| Crystal | Space group | System | Theory | Remark | Calculated band gap E$_g$ [eV] | experiment |
|---|---|---|---|---|---|---|
| NaLiBe2Sb2 | P-3m1 | - | optB86b-vdW | - | 0.93 | - |
| Ca$_2$LaN$_2$ (calcium lanthanum nitride) | C2/m | - | r2SCAN | - | 0.00 | - |
| Nb-Mo compound Nb$_5$Mo | P4/mmm | - | r2SCAN+SOC | - | 0.00 | - |
| bromellite (beryllium oxide) | - | external pressure of 4 GPa | mBJ | - | 9.80 | BeO (P63mc) at ambient pressure: band gap = 10.59 eV (ground-state structure, not zinc-blende) |
| BS | P-3m1 | on the lattice of BSe | r2SCAN+D3(BJ) | - | 2.03 | BS (rhombohedral (r-BS), R-3m): optical gap = 3.1 eV (powder, absorption onset at 400 nm, p-type, UV-vis absorption) |
| BaSrCrTaO$_6$ | F$\bar{4}$3m | - | PBEsol | not the ground state | 0.72 | - |
| CsK$_2$RbAu$_2$P$_2$ | Pm | (001) biaxial strain, ε$_∥$ = +2%, ε$_⊥$ = 0 | TASK | - | 1.87 | - |
| Sr$_4$HfPbO$_8$ (strontium hafnium lead oxide) | P2/m | under +2.25% shear between [001] and [010] | GW (G0W0@PBEsol) | - | 3.12 | - |
| Cu$_2$HgCl$_3$I | P1 | - | LAK | - | 0.67 | - |
| In$_3$BP$_4$ | P$\bar{4}$m2 | at the lattice parameters of Ga$_3$BP$_4$ | MS0 | - | 0.27 | - |
| ScInO3 | Pmn21 | - | HSE06 | - | 3.79 | - |
| bismuth dioxide | C2/c | - | HISS | - | 3.23 | optical gap = 2.0 eV (at an unstated temperature) |